| Crystal | Symmetry | System | Method | Remark | Result | experiment |
|---|---|---|---|---|---|---|
| cubic K$_{2}$CuSbCl$_{6}$ | Fm$\bar{3}$m | - | HSE03 | - | calculated minimum direct band gap 2.733 eV | - |
| PdAuSn8 | C222 | - | DFT-PBE | without LO-TO splitting | ω$_{max}$(Γ) 147 cm⁻¹ | - |
| orthorhombic Ag$_{5}$Cl$_{3}$Br$_{2}$ | Immm | - | DFT-PBEsol | doubtful | hole eff. mass (directional harmonic avg.) 0.584 m_0 | - |
| tetragonal Nb$_{9}$Ni$_{4}$Ga | I4/mcm | - | DFT-PBE | - | ΔE$_{f}$ -0.20 eV/atom | - |
| TiRuIrAl | P4mm | +3% uniaxial strain along [001] | PET-MAD-S 1.6 (machine-learned potential) | - | ΔE vs. the undeformed cell 13.37 meV atom⁻¹; uniaxial stress (tension positive) 9.565 GPa | - |
| tetragonal Pb$_{2}$ZnS$_{2}$Te | I4mm | under an applied pressure of 6 GPa | DFT-PBE | - | lattice parameter a 3.919 angstrom; cell parameter along the c axis 20.12 angstrom; crystallographic density D$_{x}$ 7.219 g cm⁻³; avg. NN distance r$_{NN}$ 2.661 angstrom; shortest S–neighbor distance in the first coordination shell 2.293 angstrom; longest S–neighbour distance in the first coordination sphere 2.908 angstrom | - |
| Ca3O2Se | P-3m1 | - | SevenNet-0 (machine-learned potential) | - | lowest Γ-point phonon frequency excluding acoustic modes (imaginary reported as negative) 103.5 cm⁻¹ | - |
| rhombohedral MgMnS$_{2}$ | R3m | - | DFT (LDA) | not the ground state | magnetic moment 1.25 Bohr magnetons per atom | - |
| rhombohedral CsAuF$_{2}$ | R$\bar{3}$m | - | DFT-PBE | - | electron effective mass m* 0.53 m_0 | - |
| orthorhombic InGa$_{3}$As$_{2}$Sb$_{2}$ | Cmm2 | (001) biaxial strain, ε = -1% | DFT-PBE | - | ΔE vs. the undeformed cell 1.525 meV atom⁻¹; direction-averaged in-plane stress σ$_{ip}$ (positive for tension) -0.827 GPa | - |
| trigonal Ge$_{2}$Ga$_{2}$S$_{5}$ | P$\bar{3}$m1 | - | DFT (LDA) | - | density of electronic states g(E) within roughly 0.2 eV on either side of the Fermi level 0.108 states/eV per atom; single-crystal elastic constant C11 79.87 GPa; single-crystal elastic constant C12 101.0 GPa; single-crystal elastic constant C13 27.44 GPa; single-crystal elastic constant C33 65.64 GPa; single-crystal elastic constant C44 3.05 GPa | - |
| KTlBr2 | P-3m1 | - | SevenNet-l3i5 (machine-learned potential) | - | lowest Γ-point phonon frequency excluding acoustic modes (imaginary reported as negative) 32.02 cm⁻¹ | - |
| body-centered cubic Nb | - | under an applied pressure of 2 GPa | GFN1-xTB (tight binding) | - | volume per atom 18.7 Å³/atom | Nb (Im-3m) at ambient pressure: volume 18.07 Å³/atom (diffraction) |
| rhombohedral Ni$_{4}$GeSi$_{3}$ | R3 | (11$\bar{2}$0) biaxial strain, ε = -1% | DFT-r2SCAN | - | density of electronic states g(E) within roughly 0.2 eV on either side of the Fermi level 0.310 states/eV per atom; ΔE vs. the undeformed cell 1.936 meV atom⁻¹; direction-averaged in-plane stress σ$_{ip}$ (positive for tension) -2.659 GPa | - |
| Pt2Mo-type VNi$_{2}$ | Immm | ε_[100] = -1%, uniaxial | MEAM (force field) | doubtful: it relaxed to a cell whose proportions differ from the given one's by over 8% | ΔE vs. the undeformed cell 0.692 meV atom⁻¹; uniaxial stress (tension positive) -1.902 GPa | - |
| orthorhombic Pd$_{3}$Ag$_{3}$Sn$_{2}$ | Pmm2 | - | DFT-PBE | - | volume per atom 17.7 Å³/atom | - |
| hexagonal LaRu$_{3}$Si$_{2}$ | P6/mmm | (10$\bar{1}$0) biaxial strain, ε = -1% | DFT-r2SCAN | - | density of electronic states g(E) within roughly 0.2 eV on either side of the Fermi level 0.806 states/eV per atom | - |
| NaLi7O4 | Cm | +1% biaxial strain in the (010) plane, other dimensions held | revTPSS | - | electron effective mass m* 0.60 m_0 | - |
| tetragonal NaMgAs | P4/nmm | under an applied pressure of 2 GPa | DFT-PBEsol | - | lattice parameter a 4.302 angstrom; cell parameter along the c axis 7.003 angstrom; crystallographic density D$_{x}$ 3.132 g cm⁻³; avg. NN distance r$_{NN}$ 2.733 angstrom; shortest Na–neighbor distance in the first coordination shell 2.889 angstrom; longest Na–neighbour distance in the first coordination sphere 3.581 angstrom | NaMgAs (P4/nmm) at ambient pressure: a = 4.422 Å |
| Hf4SSe5Te2 | P3m1 | on the lattice of Pt4SSe5Te2 | DFT-r2SCAN | - | density of electronic states g(E) within roughly 0.4 eV on either side of the Fermi level 0.177 states/eV per atom | - |
| trigonal PbSiP$_{2}$ | P3m1 | -1.5% (0001) biaxial strain, out-of-plane dimension fixed | DFT (LDA) | - | density of electronic states g(E) within roughly 0.2 eV on either side of the Fermi level 0.126 states/eV per atom | - |
| Mg2SnGeO6 | R3 | +1% uniaxial strain along [11-20] | r²SCAN+rVV10 | doubtful | hole eff. mass (directional harmonic avg.) 1.898 m_0 | - |
| tetragonal CsLiTa$_{2}$O$_{6}$ | P4/mmm | lattice fixed to that of RbLiTa$_{2}$O$_{6}$ | DFT-PBEsol | - | calculated electronic band gap 1.93 eV | - |
| elpasolite Cs$_{2}$LiYCl$_{6}$ | - | - | DFT-r2SCAN | - | volume per atom 28.9 Å³/atom | volume 28.82 Å³/atom (diffraction) |
| orthorhombic GeO$_{2}$ | C222$_{1}$ | (001) biaxial strain, ε = +1% | HSE06@PBE | - | calculated minimum direct band gap 5.343 eV | unstrained GeO2 (rutile, P42/mnm): band gap 4.68 eV (10 K, optical absorption) |
| monoclinic ZrSi$_{5}$N$_{8}$ | Pm | - | GFN1-xTB (tight binding) | - | bulk modulus 153 GPa | - |
| orthorhombic InB$_{5}$N$_{4}$P$_{2}$ | Amm2 | under an applied pressure of 4.5 GPa | PBE+D3 | - | density of electronic states g(E) within roughly 0.4 eV on either side of the Fermi level 0.072 states/eV per atom | - |
| LaLi<sub>4</sub>Rb | P6/mmm | -1% uniaxial deformation along [0001] | MACE-MPA-0 (machine-learned potential) | doubtful: it relaxed to a cell whose proportions differ from the given one's by over 8% | lowest Γ-point phonon frequency excluding acoustic modes (imaginary reported as negative) 23.75 cm⁻¹ | - |
| hexagonal Mo$_{3}$C$_{2}$Si | P6$_{3}$/mmc | - | DFT (LDA) | - | volume per atom 11.7 Å³/atom | - |
| rhombohedral Sr$_{3}$MgPtO$_{6}$ | R$\bar{3}$c | ε_[1$\bar{1}$00] = -1.6%, uniaxial | DFT-PBE | - | volume per atom 13.8 Å³/atom | unstrained Sr3MgPtO6 (R-3c): volume 13.56 Å³/atom (293 K, diffraction) |
| trigonal HgPbSe$_{2}$ | P3m1 | - | LAK | doubtful: it includes the strain energy of another functional's geometry | ΔE$_{f}$ -0.26 eV/atom | - |
| monoclinic Mo$_{4}$Se$_{4}$TeS$_{3}$ | Cm | ε_[100] = +2%, uniaxial | PBE+D3(BJ) | - | volume per atom 19.8 Å³/atom | - |